## Mg2Zn6SeS3Te4 [No. 42]
GGA-PBEsol results
enthalpy of formation: -0.67 eV atom⁻¹

## AgCuGa [P-6m2], neutral Ag-on-Cu antisite, 36-atom cell
r²SCAN results
average outward displacement of the defect's nearest neighbors: 0.066 angstrom
largest displacement magnitude among host-lattice atoms: 0.098 angstrom

## TiNbO4(110) surface [No. 109], 9.4-Å-thick slab
HISS results
calculated E_g (direct): 1.507 eV

## Y2Pt6P(0001) surface [No. 166], 17.0-Å-thick slab
r²SCAN+SOC results
remark: doubtful: it includes the strain energy of another functional's geometry
surface energy γ: 1.09 J m-2

## YCu4Zn2(101) surface [No. 139], 11.6-Å-thick slab
r²SCAN+SOC results
work function φ: 4.59 eV

## Cd5ZnSe4Te2 [No. 8], neutral V_Cd center (site 5 of 5), 36-atom supercell, elemental reference states
PET-OMat-S (machine-learned potential) results
E_form: 2.54 eV

## Mg2Cd3S5 [R-3m], (11-20) surface, 5.6 Å film
HISS results
calculated energy band gap: 0.75 eV

## NbNi8(100) surface [No. 139], 3.7-Å-thick slab
GGA-PBEsol results
calculated energy band gap: 0.00 eV

## NbRuGe(11-20) surface [No. 187], 6.4-Å-thick slab
GGA-PBEsol results
work function φ: 4.56 eV

## Hf4AlC2Se [No. 187], neutral Se_C center, calculated in a cell of 32 atoms
r²SCAN results
average outward displacement of the defect's nearest neighbors: 0.211 angstrom
largest displacement magnitude among host-lattice atoms: 0.217 angstrom

## V3Pd6CuAg2 [No. 65]
PET-MAD-S 1.6 (machine-learned potential) results
average volume per atom: 14.6 A^3/atom

## AuAlSeS [No. 8]
r²SCAN results
bulk modulus B: 78 GPa

## Mg6ZnIn2(10-10) surface [No. 189], 7.0-Å-thick slab
r²SCAN+rVV10 results
surface energy γ: 0.78 J m-2

## Al3B2P4As(010) surface [No. 8], 5.3-Å-thick slab
GGA-PBEsol results
work function φ: 5.25 eV

## Fe8Co2Si(100) surface [No. 12], 20.6-Å-thick slab
HSE results
calculated energy band gap: 0.00 eV

## Sn2Pt3SSe9 [P3m1], neutral Se vacancy (site 3 of 9), 45-atom cell
HISS results
calculated widest DOS gap near the Fermi level E_F: 0.245 eV
calculated electronic gap between occupied and empty levels: 0.000 eV

## Sc2SnO2 [I4/mmm], (100) surface, 5.3 Å film
GGA-PBEsol results
density of states within about 0.2 eV of the Fermi energy: 0.407 states/eV per atom

## Mg2Pd(101) surface [No. 140], 10.5-Å-thick slab
r²SCAN results
density of states within about 0.2 eV of the Fermi energy: 0.411 states/eV per atom

## NbCo3 [No. 166]
r²SCAN results
calculated energy band gap: 0.00 eV

## Co11Si5 [Pm-3m]
SevenNet-0 (machine-learned potential) results
average volume per atom: 10.6 A^3/atom

## Cs2PbSbH [P21/m], (010) surface, 11.6 Å film
rMS-RPBEl results
remark: doubtful: it includes the strain energy of another functional's geometry
surface energy γ: 0.22 J m-2

## Au4Ag5In(100) surface [No. 12], 14.5-Å-thick slab
GGA-PBEsol results
density of states within about 0.2 eV of the Fermi energy: 0.280 states/eV per atom

## TaNb15 [No. 65], neutral V_Nb center (site 4 of 7), 32-atom cell, Nb-rich growth conditions
r²SCAN+SOC results
remark: doubtful: it includes the strain energy of another functional's geometry
E_form: 3.01 eV

## Mg2CdTeO6 [No. 146], neutral V_Cd center, calculated in a cell of 40 atoms
GGA-PBEsol results
total magnetic moment per cell: 2 μB
maximum spin magnetic moment on a single atom: 0.274 μB

## Y3NiIn2Ga3 [No. 157], Zn_Ga center, 1 out of 9
HSE results
substitution energy E_sub: 0.28 eV

## Ca3Ag2(101) surface [No. 127], 11.4-Å-thick slab
HSE12s results
work function φ: 2.97 eV

## Rb2PdF3Cl [No. 38], neutral V_Rb center, 28-atom supercell, elemental reference states
OFR2 results
remark: doubtful: it includes the strain energy of another functional's geometry
E_form: 4.56 eV

## MnSnS3 [No. 11]
rev-vdW-DF2 results
mean separation ⟨d⟩ between manganese and its 4 closest neighbors: 2.392 angstrom

## BaCaAu2As2(11-20) surface [No. 164], 4.5-Å-thick slab
optB88-vdW results
calculated energy band gap: 0.54 eV

## BN [F-43m]
GGA-PBEsol results
average volume per atom: 5.9 A^3/atom
lab value: volume 5.91 Å³/atom (diffraction)

## Sc6ZnSnN8 [No. 111], Hf_Sc center (site 2 of 3), 1 out of 12
LDA results
calculated widest DOS gap near the Fermi level E_F: 1.335 eV
calculated electronic gap between occupied and empty levels: 0.000 eV

## FeCo3Ga2 [P4/mmm], (101) surface, 8.1 Å film
r²SCAN results
remark: doubtful
magnetic moment per atom: 1.21 μB per atom